Benchmark for Sm3OsO7 (Cmcm)

Volume: calculated: DFT-r2SCAN 13.51 Å³/atom | lab: 13.45 Å³/atom (diffraction)